When CaCs₂STe (Ima2) is calculated with GGA-PBEsol, the electron effective mass is 0.31 m_e. We ran PET-OMat-S (machine-learned potential) on YCoAl₂ intermetallic (Cmcm) (under uniaxial strain of +1% in the [100] direction) and found that its energy relative to the unstrained cell is 0.424 meV/atom and its uniaxial stress, positive in tension is 0.768 GPa. We ran r²SCAN on the silver lithium tin bromide AgLiSn₂Br₆ (R3) and found that its lowest optical phonon at the zone centre (negative if imaginary) is 34.68 cm⁻¹, its mean electronic relative permittivity is 4.245, its long-wavelength refractive index (mean over directions) is 2.060 and its birefringence (extraordinary less ordinary index) is -0.033. When the potassium tantalum oxide KTaO₃ (Pm-3m) (starting from the Pm-3m structure) is calculated with LDA, the theoretical band gap is 2.12 eV. Measurements on it find a band gap of 3.5 eV (perovskite). When the palladium platinum tin sulfide PdPtSn₂S₈ (P-1) is calculated with GGA-PBEsol, the hole mass (harmonic mean over directions) is 0.616 m_e. We ran r2SCAN+D3(BJ)-ATM on InGa7Se6S2 (P3m1) and found that its volume is 24.5 Å³/atom. We ran LDA (VWN) on the indium aluminum nitride InAl₂N₃ (P-3m1) (under uniaxial strain of +3% in the [1-100] direction) and found that its theoretical smallest direct gap is 2.691 eV. When the tantalum oxide Ta₂O₅ (Pmmn) (under uniaxial strain of +2% in the [001] direction) is calculated with GGA-PBEsol (remark: doubtful: two programs disagree under PBEsol), the mean lattice thermal conductivity at 300 K is 12.73 W/(m K) and the mean lattice thermal conductivity at 300 K with a single isotope of each element is 12.73 W/(m K). Measurements on Ta2O5 (phase not stated) find a thermal conductivity of 0.2 W/(m K) (thin film coating, photothermal displacement). We ran PET-OMat-S (machine-learned potential) on Nb₅Cr intermetallic (P4/mmm) and found that its formation energy is 0.05 eV/atom. When LiRh₂In intermetallic (Fm-3m) is calculated with r²SCAN, the density of states within about 0.2 eV of the Fermi level is 0.608 states/eV per atom and the mean Fermi velocity is 5.991 10⁵ m/s. When CuInO₃SeSr₂ (P4/nmm) (at the lattice parameters of Sr₂CuInO₃S) is calculated with GGA-PBEsol, the theoretical band gap is 0.72 eV. In experiments on unstrained CuInO3SeSr2 (P4/nmm), the band gap is 1.88 eV (powder, diffuse reflectance). When Na4Ag2PSb (Amm2) is calculated with MS1 (remark: doubtful: it includes the strain energy of another functional's geometry), the formation energy is -0.38 eV/atom. When ordered MgTe₀.₇₅S₀.₂₅ (Cm) is calculated with SCAN+rVV10, the hole mass (harmonic mean over directions) is 0.544 m_e and the energy of mixing from MgTe and MgS in the P63mc structure is 41.61 meV/atom. We ran HISS on the molybdenum nitride Mo₂N (R-3m) and found that its volume is 11.6 Å³/atom. As measured, Mo2N (I41/amd) has a volume of 11.76 Å³/atom (diffraction). When NbN2F4 (P-1) is calculated with r2SCAN+D3(BJ), the lowest optical phonon at the zone centre (negative if imaginary) is 21.68 cm⁻¹. We ran SevenNet-0 (machine-learned potential) on MoAl₄ intermetallic (I4/m) (remark: doubtful: it relaxed to a cell whose proportions differ from the given one's by over 8%) and found that its elastic constant C44 is 10.30 GPa, its Poisson's ratio (Hill average) is 0.441, its longitudinal speed of sound in a polycrystal is 5.486 km/s, its transverse speed of sound in a polycrystal is 1.782 km/s and its elastic Debye temperature is 243.0 K. When AlISe (C2/m) is calculated with rVV10 (remark: without LO-TO splitting), the highest zone-center phonon is 405 cm-1. We ran GGA-PBEsol on Bi₄O₄Se₃ (Amm2) and found that its formation energy is -0.90 eV/atom. We ran r2SCAN+D3(BJ) on the zinc hafnium tin oxide Zn₂HfSnO₆ (P2₁/c) (remark: doubtful: it includes the strain energy of another functional's geometry) and found that its formation energy is -2.29 eV/atom. When ordered Ba₀.₃₇₅Sr₀.₆₂₅Sn₂ (Pm) is calculated with PET-OMAD-S (machine-learned potential), the volume is 32.0 Å³/atom. We ran HSE06 on Pb3MgZnTe5 (R3m) (remark: doubtful: the gap is so narrow that the bands may be crossed or inverted) and found that its theoretical band gap is 0.13 eV. When the sodium copper carbide NaCuC₂ (P4/mmm) (under biaxial strain of +2% in the (110) plane, other dimensions fixed) is calculated with r2SCAN+D4 (remark: doubtful), the static dielectric constant is 6.3. When Rb2HgGeSe4 (I-42m) (-0.5% biaxial strain in the (100) plane) is calculated with GGA-PBEsol, the static dielectric constant is 10.3. When Sc2CSb (P63/mmc) is calculated with TM, the volume is 17.7 Å³/atom. When delafossite CoO₂Pd is calculated with TM, the density of states within about 0.2 eV of the Fermi level is 0.136 states/eV per atom. We ran PET-OMAD-S (machine-learned potential) on CMgN₂ (C2/m) and found that its volume is 10.8 Å³/atom. We ran HSE06+D3 on 1T-Se₂Sn (P-3m1) and found that its density is 5.766 g/cm³, its mean distance to the nearest neighbour is 2.699 Å, its lattice constant a is 3.813 Å, its lattice constant c is 6.329 Å and its mean distance from the Sn site to its 2 nearest neighbours is 2.699 Å. When it is measured, the density is 6.01 g/cm³ (trigonal) and a = 3.811, c = 6.137 Å (powder X-ray diffraction). When ordered Ba₂Sb₀.₅P₀.₅ (P4/mmm) is calculated with r²SCAN, the density of states within about 0.2 eV of the Fermi level is 0.552 states/eV per atom, the Drude plasma energy (mean over directions) is 2.206 eV, the Drude plasma energy (in the basal plane) is 2.160 eV, the Drude plasma energy (along c) is 2.296 eV, the resistivity times mean free path, ρλ (mean over directions) is 42.49 10⁻¹⁶ Ω m² and the resistivity times mean free path, ρλ (in the basal plane) is 43.09 10⁻¹⁶ Ω m². When MgPd2Ag3 (P6/mmm) is calculated with PET-OMat-S (machine-learned potential), the volume is 19.1 Å³/atom. We ran HSE06 on CF₃Hf₄ (Pm-3m) and found that its density of states within about 0.2 eV of the Fermi level is 0.395 states/eV per atom. When Al2PSb (R3m) (-1.2% biaxial strain in the (0001) plane) is calculated with LAK, the volume is 25.0 Å³/atom. We ran HISS+SOC on In2Al3As3P2 (R3m) and found that its theoretical band gap is 2.33 eV.